monoclinic Ag3Cu3Sn2 (#6), (001) biaxial strain, ε = +3% by revPBE -> computed E_gap 0.00 eV
η2-AlCu (C2/m), started as P-1 by PBE -> cell volume per atom 14.1 Å³/atom [expt.: volume 14.03 Å³/atom (diffraction)]
rhombohedral MgZn4S5 (#160), (0001) biaxial strain, ε = +2% by PET-OMAD-S+D3(BJ) (machine-learned potential) -> cell volume per atom 19.8 Å³/atom
tetragonal Hf8N5 (#115), uniaxially strained by +1.2% along [001] by rSCAN -> DOS near E_F (about ±0.4 eV) 0.414 states/eV per atom
rhombohedral TaWMoN3 (#146), (0001) biaxial strain, ε = +3% by PET-MAD-S 1.6 (machine-learned potential) -> strain-induced change in total energy 32.10 meV atom⁻¹, average in-plane stress (tensile positive) 16.29 GPa
cubic boron arsenide by GFN1-xTB (tight binding) -> hole effective mass m_h* harmonically averaged over directions 0.201 m₀
AgTaO3 (R-3c), +1.5% uniaxial strain along [0001], other dimensions held by revTPSS -> computed E_gap 1.79 eV
orthorhombic SrBaZr2O6 (#25) by MACE-MPA-0+D3(BJ) (machine-learned potential) -> cell volume per atom 14.9 Å³/atom
CoMo (P-6m2) by MACE-MPA-0 (machine-learned potential) -> cell volume per atom 13.1 Å³/atom
tetragonal CuIn2PS2 (#119), at 3 gigapascals by HSE06 -> computed E_gap 1.14 eV
rhombohedral LiScS2 (#166), biaxially strained by -3% in the (0001) plane, cell otherwise fixed by PBEsol -> lowest optical-branch frequency at the BZ center (negative for an imaginary mode) 215.3 1/cm, direction-averaged optical dielectric constant 7.614
cubic cadmium pyroniobate (#227) by PBE -> cell volume per atom 13.2 Å³/atom [expt.: volume 12.67 Å³/atom (diffraction)]
rhombohedral ScGa2AlS6 (#146) by LDA -> average electron effective mass 0.46 m₀
rhombohedral Ge3SiO8 (#148) by GW (G0W0 from PBE) -> computed E_g (direct) 3.147 eV
trigonal Mo2S2SeTe (#156), (0001) biaxial strain, ε = +1% by rVV10 -> lowest optical-branch frequency at the BZ center (negative for an imaginary mode) 24.57 1/cm
orthorhombic InNa3Se2 (#47) by r2SCAN -> lowest optical-branch frequency at the BZ center (negative for an imaginary mode) -140.5 1/cm